First-principles data

| compound | symmetry | system | expt. | method | result |
|---|---|---|---|---|---|
| TlAsS$_{2}$ | P$\bar{1}$ | spin polarization neglected | - | r²SCAN+rVV10 | shear modulus 6 GPa; Young's modulus 16 GPa |
| Cs$_{2}$TlScF$_{6}$ | I4/m | - | - | a fit to the RPA's screening (on r²SCAN's bands) | inverse range of the screening 1.30 Å⁻¹ |
| AgCuB2S4 | I-4 | - | - | r²SCANh | net moment 0.00 μB per atom |
| BaSiN$_{2}$ | C2/c | - | - | r²SCAN+rVV10 | density 5.01 g/cm³; energy above competing phases 152 meV/atom; cohesive energy 5.45 eV/atom |
| Cs$_{2}$RbBiF$_{6}$ | Fm$\bar{3}$m | - | - | DD-r²SCANH with spin-orbit coupling | excess of the least direct gap over the band gap by DD-r2SCANH 0.03 eV |
| CoNiBe$_{2}$ | R$\bar{3}$m | - | - | r2SCAN | energy of formation -0.35 eV per atom |
| K$_{2}$Na$_{8}$O$_{5}$ | R$\bar{3}$m | - | - | HSE06 | calculated band gap 2.60 eV |
| NpFeSi$_{2}$ | P2$_{1}$/m | - | - | r2SCAN | lead of parallel spins over the best other order -16 meV per magnetic atom |
| Hf$_{3}$ZrOs$_{4}$ | I4/mmm | - | - | r2SCAN | volume 17.2 Å³ per atom |
| GdSeI | Pmmn | - | - | r²SCAN+rVV10 | net moment 0.00 μB per atom |
| Cs$_{2}$NiTe$_{2}$ | Immm | - | - | DD-r²SCANH with spin-orbit coupling | excess of the least direct gap over the band gap by DD-r2SCANH 0.69 eV |
| Ti$_{5}$O$_{9}$ | P4/m | - | Ti5O9 (P-1): volume = 10.61 Å³/atom (diffraction) | r²SCAN+U | volume 12.1 Å³ per atom |
| NbReO5Cl2 | Cm | - | - | r²SCAN+rVV10 | density 4.45 g/cm³; cohesive energy 5.38 eV/atom; states at Fermi level 0.126 per eV per atom |
| BaLuFe3O7 | P312 | - | - | r2SCAN | net moment 0.00 μB per atom |
| Lu$_{3}$YO$_{6}$ | P2$_{1}$/m | - | - | r²SCAN+rVV10 | energy of formation -3.84 eV per atom |
| ThNiP | P-6m2 | - | - | r2SCAN | net moment 0.15 μB per atom |